DFT results

B20 MnSi, (110)-plane biaxial strain: -0.5% by r²SCAN -> net magnetization 0.98 μ_B/atom; vs expt.: unstrained MnSi (B20, P213): saturation moment per atom = 0.2 μB (spontaneous moment per Mn; helimagnetic in zero field)
TaW7 (C2/m) by EAM (force field) -> volume 16.1 Å³/atom
U2Nb (P6/mmm, hexagonal) by GGA-PBEsol -> D(E) averaged from about 0.2 eV below to about 0.2 eV above E_F 1.497 states/eV per atom, mean Fermi velocity ⟨v_F⟩ 2.291 10⁵ m/s, G_VRH 116.0 GPa, VRH Young's modulus 281.5 GPa, elastic constant C11 325.3 GPa, elastic constant C12 93.97 GPa
Cd4Hg3Se3Te4 (R3m, rhombohedral) by EV93 (remark: doubtful: the gap is so narrow that the bands may be crossed or inverted) -> calculated direct gap E_g,dir 0.136 eV
Ba2AlSbO6 (Fm-3m, cubic) by PBE0@PBE -> calculated bandgap 4.01 eV
LaWO4 (Cmmm, orthorhombic) by r²SCAN -> calculated bandgap 0.00 eV
KInS2 (C2) by PET-MAD-S 1.6 (machine-learned potential) -> bulk modulus K 14 GPa
USb2 (P4/nmm, tetragonal) by r²SCAN (remark: not the ground state) -> D(E) averaged from about 0.2 eV below to about 0.2 eV above E_F 0.654 states/eV per atom, spin polarization near the Fermi level 44.86 %, maximum spin magnetic moment on a single atom 2.079 Bohr magnetons; vs expt.: ordered moment = 1.9 μB (for U, at a low temperature, by neutron diffraction, on a single crystal)
NaK5P2 (P3m1) by PET-OMat-S (machine-learned potential) -> volume 34.6 Å³/atom
AlWTiHf2N5 (Imm2, orthorhombic) by MACE-MPA-0 (machine-learned potential) -> volume 10.5 Å³/atom
In2Al3PAs4 (Imm2, orthorhombic), (001)-plane biaxial strain: +1% by evGW@r2SCAN -> calculated direct gap E_g,dir 1.983 eV
Ni4In (Imma, orthorhombic) by r2SCAN-L -> net magnetization 0.22 μ_B/atom
VMnFeZn (F-43m, cubic) by r²SCAN (remark: doubtful) -> volume 13.4 Å³/atom
PdNiSi (P4/nmm, tetragonal) by vdW-DF2 -> calculated bandgap 0.00 eV
VMoCo8 (P4/m, tetragonal) by r2SCAN+SOC (remark: doubtful) -> net magnetization 1.18 μ_B/atom
BaLa2Se3 (P-3m1) by LDA+U -> D(E) averaged from about 0.2 eV below to about 0.2 eV above E_F 0.439 states/eV per atom
AgBiOSe (P4/nmm) by r2SCAN+rVV10 -> calculated direct gap E_g,dir 0.853 eV
Sb4SeS2 (R-3m, rhombohedral) by rVV10 -> formation enthalpy -0.22 eV per atom
Y3GaAl3P7 (R3m), on the lattice of In3GaAl3P7 by HSE -> nearest-neighbor distance averaged over all atoms 2.384 Å, Y-site bond length averaged over the 4 nearest neighbours 2.582 Å
CaCu3PdZn2 (Fmm2, orthorhombic), (001)-plane biaxial strain: +1.6% by GGA-PBEsol -> volume 15.1 Å³/atom
SbSeBr (P63mc, hexagonal) by rev-vdW-DF2 -> G_VRH 13.18 GPa, VRH Young's modulus 33.42 GPa, elastic constant C11 55.54 GPa, elastic constant C12 21.76 GPa, elastic constant C13 12.25 GPa
Rb3LiAg2Bi2 (Pm, monoclinic) by GGA-PBEsol -> transverse sound velocity v_t of the polycrystalline aggregate 1.032 km s⁻¹, θ_D from elastic constants 105.4 K
V3CrAl2C2 (P3m1, trigonal) by r²SCAN -> D(E) averaged from about 0.2 eV below to about 0.2 eV above E_F 0.564 states/eV per atom
BiIn2ScTe6 (Cm) by rev-vdW-DF2 -> volume 32.1 Å³/atom
Ga4Al3P2As5 (R3m, rhombohedral) by r²SCAN -> volume 22.1 Å³/atom
KLiZnO2 (C2/m, monoclinic), uniaxial [001] strain of +2.4% by SevenNet-l3i5 (machine-learned potential) -> volume 13.6 Å³/atom
Sb2Te3 (Fdd2) by PET-OMat-S (machine-learned potential) (remark: doubtful: it relaxed to a cell whose proportions differ from the given one's by over 8%) -> volume 36.2 Å³/atom; vs expt.: Sb2Te3 (R-3m): volume = 31.97 Å³/atom (302 K, diffraction)
LuNiO3 (Pnma) by r²SCAN -> distance from nickel to the furthest atom in its first coordination sphere 1.989 Å
SrNiCuSi (R3m, rhombohedral) by HSE -> calculated bandgap 0.00 eV
MgZrZn (P4/nmm, tetragonal) by r²SCAN -> D(E) averaged from about 0.2 eV below to about 0.2 eV above E_F 0.523 states/eV per atom, VRH Young's modulus 112.6 GPa, elastic constant C11 132.6 GPa, elastic constant C12 31.40 GPa, elastic constant C13 52.16 GPa, elastic constant C33 96.53 GPa
Ni2Ag2In5Bi (P3m1, trigonal), (0001) biaxial strain, ε_∥ = +3%, ε_⊥ = 0 by HSE -> D(E) averaged from about 0.2 eV below to about 0.2 eV above E_F 0.356 states/eV per atom, strain energy per atom 17.50 meV atom⁻¹, half-trace of the in-plane stress tensor (compression negative) 4.162 GPa
AuCu I by GGA-PBEsol -> volume 14.2 Å³/atom; vs expt.: volume = 14.39 Å³/atom (diffraction)